DFT results

[PBE] ZrAl3-type MgPd3: mass per unit volume = 9.135 g/cm^3, mean nearest-neighbor separation = 2.795 Å, unit-cell edge length a = 3.967 Å, lattice constant c = 15.87 Å, mean bond length between the Mg site and its 12 nearest neighbours = 2.806 Å [experimental value: a = 3.923, c = 15.653 Å (powder X-ray diffraction)]
[PBE] CaSc2ZrO6 in R32: mass per unit volume = 4.168 g/cm^3, mean nearest-neighbor separation = 2.044 Å, unit-cell edge length a = 5.622 Å, lattice constant c = 13.85 Å, mean bond length between the Zr site and its 3 nearest neighbours = 1.996 Å
[PBE] Pb2SiO4 (lead orthosilicate) in I4/mmm: mass per unit volume = 8.953 g/cm^3, mean nearest-neighbor separation = 2.049 Å, unit-cell edge length a = 3.744 Å, lattice constant c = 13.40 Å, d_avg (Pb site to first-shell neighbours) = 2.650 Å [experimental value: Pb2SiO4 (phase not stated): density = 7.6 g/cm³]
[PBEsol] Sn4SeS3 in Pm-3m: mass per unit volume = 5.559 g/cm^3, mean nearest-neighbor separation = 2.895 Å, unit-cell edge length a = 5.791 Å, mean bond length between the Sn site and its 6 nearest neighbours = 2.895 Å
[PBEsol] MoWC2 in P3m1: mass per unit volume = 10.26 g/cm^3, mean nearest-neighbor separation = 1.968 Å, unit-cell edge length a = 3.093 Å, lattice constant c = 5.934 Å, mean bond length between the Mo site and its 4 nearest neighbours = 2.023 Å
[PBEsol] ZrTi3N4 in I4/mmm: mass per unit volume = 6.016 g/cm^3, mean nearest-neighbor separation = 2.138 Å, unit-cell edge length a = 4.318 Å, lattice constant c = 17.22 Å
[r2SCAN] WSeO6 in P4mm: mass per unit volume = 5.653 g/cm^3, mean nearest-neighbor separation = 1.710 Å, unit-cell edge length a = 5.037 Å, lattice constant c = 4.154 Å, mean bond length between the Se site and its 3 nearest neighbours = 1.701 Å
[PBE] WPtSi in Pnma: mass per unit volume = 15.30 g/cm^3, mean nearest-neighbor separation = 2.398 Å, unit-cell edge length a = 6.014 Å, b = 4.012 Å, lattice constant c = 7.322 Å, mean bond length between the W site and its 15 nearest neighbours = 2.933 Å
[PBE] HfMo2N3 in P63/mmc: mass per unit volume = 10.70 g/cm^3, mean nearest-neighbor separation = 2.206 Å, unit-cell edge length a = 2.922 Å, lattice constant c = 17.31 Å
[PBE] Y3TlZnP4 in P-43m, +1.6% equibiaxial strain in (001): mass per unit volume = 3.952 g/cm^3, mean nearest-neighbor separation = 2.648 Å, shortest Zn–neighbor distance in the first coordination shell = 2.496 Å, maximum first-shell bond length around zinc = 2.496 Å, strain perpendicular to the (001) plane = -1.569 %
[PBE] Al2Se3 (aluminum selenide) in C2/m: mass per unit volume = 4.231 g/cm^3, mean nearest-neighbor separation = 2.439 Å, unit-cell edge length a = 16.46 Å, b = 3.832 Å, lattice constant c = 7.424 Å, lattice parameter β (conventional cell) = 102.8 ° [experimental value: Al2Se3 (α): density = 3.91 g/cm³]
[PBE] CaMgNb2P4 in P4/mmm: mass per unit volume = 4.311 g/cm^3, mean nearest-neighbor separation = 2.603 Å, unit-cell edge length a = 5.261 Å, lattice constant c = 5.205 Å, mean bond length between the Nb site and its 6 nearest neighbours = 2.621 Å
[PBE] Na2VF6 in P-31m: mass per unit volume = 2.922 g/cm^3, mean nearest-neighbor separation = 1.977 Å, unit-cell edge length a = 5.442 Å, lattice constant c = 4.674 Å, smallest separation between any vanadium atom and another atom = 1.874 Å
[r2SCAN] β-titanium: mass per unit volume = 4.446 g/cm^3, mean nearest-neighbor separation = 2.853 Å, unit-cell edge length a = 3.295 Å, mean bond length between the Ti site and its 8 nearest neighbours = 2.853 Å [experimental value: density = 4.35 g/cm³ (β (bcc)), a = 3.32 Å (β, bcc, above 880 C)]
[PBE] HfWC2 in P3m1: mass per unit volume = 11.36 g/cm^3, mean nearest-neighbor separation = 2.105 Å, unit-cell edge length a = 3.552 Å, lattice constant c = 15.51 Å, mean bond length between the W site and its 4 nearest neighbours = 2.071 Å
[PBEsol] CrP (chromium phosphide) in P63/mmc: mass per unit volume = 5.799 g/cm^3, mean nearest-neighbor separation = 2.299 Å, unit-cell edge length a = 3.037 Å, lattice constant c = 5.947 Å, mean bond length between the P site and its 6 nearest neighbours = 2.299 Å [experimental value: CrP (Pnma): density = 5.49 g/cm³ (theoretical density)]
[PBE] Hf3Ti5N8 in P-4m2: mass per unit volume = 8.772 g/cm^3, mean nearest-neighbor separation = 2.154 Å, unit-cell edge length a = 4.383 Å, lattice constant c = 8.740 Å
[PBE] cubic hafnium oxide in Fm-3m: mass per unit volume = 10.57 g/cm^3 [experimental value: density = 10.3 g/cm³ (fluorite, high-temperature phase)]
[PBEsol] C14 ZrMn2 in P63/mmc, spins alternating (11-20) planes: mass per unit volume = 8.111 g/cm^3, mean nearest-neighbor separation = 2.552 Å
[rev-vdW-DF2] GaTe (gallium telluride) in F-43m: mass per unit volume = 4.610 g/cm^3, mean nearest-neighbor separation = 2.847 Å, unit-cell edge length a = 6.576 Å, smallest separation between any gallium atom and another atom = 2.847 Å [experimental value: GaTe (monoclinic, C2/m): density = 5.44 g/cm³]
[r2SCAN] alpha-ferric oxide in R-3c, spins antiparallel between neighbouring (10-10) planes: mass per unit volume = 5.288 g/cm^3, mean nearest-neighbor separation = 1.917 Å [experimental value: Fe2O3 (hematite, R-3c): density = 5.26 g/cm³ (from specific gravity)]
[PBE+D3(BJ)] Ga2TeSe in P-3m1: mass per unit volume = 5.276 g/cm^3, mean nearest-neighbor separation = 2.511 Å
[PBEsol] W7Nb in P-4m2: mass per unit volume = 17.74 g/cm^3, mean nearest-neighbor separation = 2.596 Å, unit-cell edge length a = 5.061 Å, lattice constant c = 5.042 Å, mean bond length between the Nb site and its 14 nearest neighbours = 2.938 Å
[PBE+D3(BJ)] Zr3HfSe8 in Pmm2: mass per unit volume = 5.815 g/cm^3, mean nearest-neighbor separation = 2.596 Å, unit-cell edge length a = 3.732 Å, b = 10.71 Å, lattice constant c = 7.745 Å, mean bond length between the Hf site and its 6 nearest neighbours = 2.670 Å